{"formula": "Bi2Sb2Se3Te3", "sg": "Cm", "case": "+3.38% shear strain between [001] and [010]", "xc": "hybrid DFT (HSE06)", "remark": "doubtful: the step to a band edge, which was taken from another method's bands, may not hold here", "calculated VBM–CBM gap [eV]": 0.00}
{"formula": "hexagonal PtSiV", "sg": "P6_3/mmc, no. 194", "case": "biaxially strained by -0.75% in the (0001) plane", "xc": "rSCAN", "calculated VBM–CBM gap [eV]": 0.00}
{"formula": "hexagonal tungsten(VI) oxide", "sg": "P6/mmm, no. 191", "case": "uniaxial strain ∥ [11-20]: -0.5%", "xc": "DFT-PBE", "calculated VBM–CBM gap [eV]": 0.62, "expt.": "WO3 (hexagonal, P6/mmm): band gap = 2.74 eV (nanostructure, UV-vis diffuse reflectance)"}
{"formula": "C12Mg", "case": "2D form, keeping the CdC12 lattice", "xc": "DFT-PBE", "calculated VBM–CBM gap [eV]": 0.00}
{"formula": "zinc-blende AlAs", "sg": "F-43m", "case": "-2% biaxial strain in the (001) plane", "xc": "GW (G0W0 from LDA)", "calculated VBM–CBM gap [eV]": 1.76, "expt.": "unstrained AlAs (zincblende, F-43m): band gap = 2.15 eV (298 K)"}
{"formula": "zincblende zinc telluride", "case": "biaxially strained by +0.75% in the (001) plane", "xc": "GW (G0W0 from PBE)", "calculated VBM–CBM gap [eV]": 2.19, "expt.": "unstrained ZnTe (F-43m): band gap = 2.39 eV (2 K)"}
{"formula": "hexagonal MoSSe", "sg": "P-6m2, no. 187", "case": "uniaxial strain ∥ [11-20]: +3%", "xc": "HSE06@PBE", "calculated VBM–CBM gap [eV]": 1.00, "expt.": "MoSSe (P3m1): optical gap = 1.68 eV (film, 1 layer, photoluminescence)"}
{"formula": "wurtzite zinc oxide", "xc": "GW (G0W0 from PBE)", "calculated VBM–CBM gap [eV]": 1.76, "expt.": "band gap = 3.4 eV"}
{"formula": "Ga2AlN3", "sg": "P3m1", "xc": "DFT (LDA)", "calculated VBM–CBM gap [eV]": 2.29, "expt.": "Ga2AlN3 (alloy, P63mc): band gap = 4.09 eV (film, photoluminescence peak)"}
{"formula": "orthorhombic N3NbZr2", "sg": "Immm, no. 71", "case": "biaxially strained by +2.4% in the (001) plane", "xc": "optB88-vdW", "calculated VBM–CBM gap [eV]": 0.00}
{"formula": "rhombohedral CdSe2Zn", "sg": "R3m, no. 160", "case": "biaxially strained by +4.5% in the (0001) plane", "xc": "PBE+D3(BJ)", "calculated VBM–CBM gap [eV]": 0.65, "expt.": "unstrained CdSe2Zn (alloy, F-43m): band gap = 2.1 eV (experimental value quoted from Adachi's 2009 compilation)"}
{"formula": "cubic AgAlCu2", "sg": "F-43m, no. 216", "case": "at 6 GPa", "xc": "DFT-PBEsol", "calculated VBM–CBM gap [eV]": 0.00}